DFT results

LDA gives zinc-blende aluminum nitride (+0.75% [111] uniaxial strain) a volume of 10.4 Å³/atom. In experiments on unstrained AlN (P63mc), the volume is 10.43 Å³/atom (diffraction).